Q: What does optB86b-vdW give for the (11-20) surface of wurtzite manganese(II) telluride (8.9 Å thick film) (remark: not the ground state)?
A: The E_vac − E_F is 4.79 eV.
In the lab, MnTe (P63mc) shows a work function of 4.2 eV (film, UPS).